DFT results

With LDA, we obtain for VTiN2 (P-3m1) (remark: without LO-TO splitting) a highest-frequency Γ mode without LO–TO splitting of 629 cm-1.

Calculations on InGaO₃ (R3̄) (-0.8% axial strain in the [0001] direction) with HSE06+D3(BJ) yield a theoretical smallest direct gap of 3.642 eV. In the lab, unstrained InGaO3 (β-Ga2O3 type, C2/m) shows a band gap of 3.3 eV (approximate).

With PBE+D3(BJ), we obtain for ZrMoSe₂Te₂ (Cm) (+1% axial strain in the [001] direction) a lattice parameter a of 14.34 Å, a b-axis length of 3.210 Å, a length of lattice vector c of 6.400 Å, a crystal density of 6.933 g/cm^3, a mean nearest-neighbour distance of 2.655 Å and a shortest Se–X distance (X in the first shell) of 2.526 Å.

Calculations on ScNbGa₂Sb₂ (Amm2) (+2.4% equibiaxial strain in (001)) with PET-MAD-S 1.6 (machine-learned potential) yield a strain-induced change in total energy of 12.05 meV per atom and a half-trace of the in-plane stress tensor (compression negative) of 3.886 GPa.

Calculations on TiO2 (P42/nmc) with r²SCAN0 yield a theoretical VBM–CBM gap of 5.09 eV. In experiments on TiO2 (phase not stated), the band gap is 3.0 eV (298 K).

With PBE, we obtain for AuVC₂O₆ (R3̄) a near-Fermi-level density of states (DOS, window half-width ≈ 0.2 eV) of 0.520 states/eV per atom, a spin polarization ratio near the Fermi energy of 100 % and a maximum local spin moment of 1.520 μ_B.

With PBE, we obtain for spinel CuRh₂S₄ (Fd3̄m) a crystal density of 5.447 g/cm^3, a mean nearest-neighbour distance of 2.329 Å and an average Rh-site bond length (6 nearest neighbors) of 2.383 Å. When it is measured, the density is 5.48 g/cm³ (cuprorhodisite).

Calculations on MnNiF₄ (P4/nbm) with PBEsol yield a mean atomic volume of 11.0 A^3/atom.

With PBEsol, we obtain for BaSrTa2O6 (Amm2) a crystal density of 8.554 g/cm^3, a mean nearest-neighbour distance of 2.163 Å, a lattice parameter a of 7.717 Å, a b-axis length of 3.159 Å, a length of lattice vector c of 10.88 Å and an average Ta-site bond length (6 nearest neighbors) of 2.064 Å.

With LAK, we obtain for PbCaHfSnO6 (F-43m) (remark: doubtful) a conduction-band effective mass of 0.40 mₑ.

With r2SCAN, we obtain for LiCo₂Al₃O₈ (R3m) a magnetic moment of 0.24 Bohr magnetons per atom.

Calculations on ordered Ga₀.₅Al₀.₅N (P3m1) with PBEsol yield a direction-averaged hole mass m_h (harmonic mean) of 0.605 mₑ.

Calculations on NaBiTe₂ (R3̄m) with HSE06@PBE yield a theoretical smallest direct gap of 1.799 eV.

Calculations on LiAlFe4Se8 (F-43m) with PBEsol yield a mean atomic volume of 18.2 A^3/atom.

Calculations on CoPd3Ge2 (Amm2) with PBE yield a magnetic moment of 0.30 Bohr magnetons per atom.

Calculations on RuCo₂NiSi₈ (R3m) (-3% strain along the [0001] axis, no transverse cell relaxation) with PBE yield a near-Fermi-level density of states (DOS, window half-width ≈ 0.4 eV) of 0.324 states/eV per atom, a strain-induced change in total energy of 11.77 meV per atom and a stress along the uniaxial loading direction (positive for tension) of -9.202 GPa.

With PET-OMat-S (machine-learned potential), we obtain for AuPdSn2 (P3m1) a B_0 of 79 GPa.

Calculations on rock-salt ZrN with PBE yield a near-Fermi-level density of states (DOS, window half-width ≈ 0.2 eV) of 0.339 states/eV per atom and a mean magnitude of the group velocity on the Fermi surface of 10.06 10⁵ m/s.

With LDA, we obtain for Sr2TiNbO6 (P4/mmm) (remark: doubtful: it includes the strain energy of another functional's geometry) a formation energy from the elements of -3.42 eV atom⁻¹.

Calculations on InAl5N3As3 (P3m1) (at 8 GPa) with LDA yield a near-Fermi-level density of states (DOS, window half-width ≈ 0.4 eV) of 0.258 states/eV per atom.

With PBE, we obtain for InAlN2 (R3m) (-0.8% uniaxial strain along [0001]) a mean lateral strain ε_lat of 0.186 %.

With WC, we obtain for FePtNi6 (P4/mmm) (-1.5% biaxial strain in the (001) plane) a magnetic moment of 0.82 Bohr magnetons per atom.

Calculations on In₂GaN₃ (P3m1) with GFN1-xTB (tight binding) yield a Voigt–Reuss–Hill shear modulus of 35.17 GPa, an isotropic Young's modulus in the Voigt–Reuss–Hill (VRH) scheme of 92.46 GPa, a C11 of 130.6 GPa, a C12 of 57.94 GPa, a C13 of 55.66 GPa and a C33 of 148.4 GPa.

Calculations on MnPd (Pm3̄m) with SevenNet-l3i5 (machine-learned potential) yield a mean atomic volume of 15.3 A^3/atom. Experimentally, it has a volume of 15.63 Å³/atom (diffraction).

With PBE, we obtain for In₆GaAs₇ (R3m) a lattice parameter a of 4.335 Å, a length of lattice vector c of 74.33 Å, a crystal density of 5.283 g/cm^3 and a mean nearest-neighbour distance of 2.637 Å.

Calculations on Ge3SiC2 (P3m1) (at 2 GPa) with rVV10 yield a near-Fermi-level density of states (DOS, window half-width ≈ 0.2 eV) of 0.309 states/eV per atom.

Calculations on CoF₃ (R3̄c) (strained +1.8% in shear between [112̄0] and [0001]) with PBEsol yield a near-Fermi-level density of states (DOS, window half-width ≈ 0.2 eV) of 0.933 states/eV per atom, a spin polarization ratio near the Fermi energy of -58.89 %, a maximum local spin moment of 1.727 μ_B and a shear stress component of 1.330 GPa. When unstrained CoF3 (rhombohedral VF3 type, R-3c) is measured, the ordered moment is 4.4 μB (for Co, neutron diffraction).

With PET-OMAD-S (machine-learned potential), we obtain for ordered Ta₀.₄Nb₀.₆P (Amm2) a formation energy from the elements of -1.07 eV atom⁻¹.

Calculations on NbMoN₂ (P3m1) with PET-OMat-S (machine-learned potential) yield a B_0 of 238 GPa.

With r2SCAN, we obtain for a 2D form of Sb₂SeTe₂ (uniaxial strain of +1.5% parallel to the shortest primitive vector) (remark: doubtful) an electron affinity χ of 4.24 eV.

With HSE06@PBE, we obtain for a 2D form of SnBiSbTe₄ (in-plane ε_xx = ε_yy = +1%) an electron affinity χ of 4.22 eV.

With MACE-MPA-0 (machine-learned potential), we obtain for Al3As2P (Cmc21) a formation energy from the elements of -0.53 eV atom⁻¹.